Lattice constant a: calculated and measured

### Ba2NdPaO6 (Fm-3m)
| source | value | notes |
|---|---|---|
| PBEsol | 8.867 Å | calculated |
| measured | 8.84 Å | X-ray powder camera |

### Cs2CrF6 (Fm-3m)
| source | value | notes |
|---|---|---|
| r2SCAN | 8.943 Å | calculated |
| measured | 9.004 Å | cubic |
| measured | 9.02 Å | K2PtCl6 type |

### Th3N4 (R-3m)
| source | value | notes |
|---|---|---|
| rVV10 | 3.908 Å | calculated |
| rev-vdW-DF2 | 3.875 Å | calculated |
| LDA | 3.838 Å | calculated |
| PBE0 | 3.857 Å | calculated |
| r2SCAN-L | 3.876 Å | calculated |
| r2SCAN | 3.874 Å | calculated |
| RPBE | 3.893 Å | calculated |
| vdW-DF-cx | 3.867 Å | calculated |
| measured | 3.871 Å | hR7 |
| measured | 3.873 Å | diffraction |
| measured | 3.875 Å | - |

### Rb2CrCl4 (I4/mmm)
| source | value | notes |
|---|---|---|
| r2SCAN | 5.036 Å | calculated |
| measured | 5.142 Å | diffraction |

### rhombohedral Sb (R-3m)
| source | value | notes |
|---|---|---|
| PBE0 | 4.308 Å | calculated |
| LDA | 4.293 Å | calculated |
| SCAN | 4.341 Å | calculated |
| PBE+D3 | 4.322 Å | calculated |
| r2SCAN | 4.342 Å | calculated |
| r2SCAN+D4 | 4.327 Å | calculated |
| PBEsol | 4.324 Å | calculated |
| PBE | 4.377 Å | calculated |
| measured | 4.3 Å | A7, hexagonal axes |
| measured | 4.309 Å | 298 K |
| measured | 4.307 Å | trigonal |
| measured | 4.31 Å | rhombohedral |

### K2B2ZrO6 (R-3m)
| source | value | notes |
|---|---|---|
| r2SCAN | 5.297 Å | calculated |
| PBE | 5.34 Å | calculated |
| HSE06 | 5.292 Å | calculated |
| measured | 5.283 Å | diffraction structure determination |

### potarite (PdHg)
| source | value | notes |
|---|---|---|
| r2SCAN | 3.056 Å | calculated |
| PBE | 3.083 Å | calculated |
| PBEsol | 3.023 Å | calculated |
| LDA | 2.987 Å | calculated |
| measured | 3.026 Å | AuCu type |

### Cs3CrF7 (P4/mbm)
| source | value | notes |
|---|---|---|
| PBE+U | 8.647 Å | calculated |
| measured | 8.39 Å | diffraction |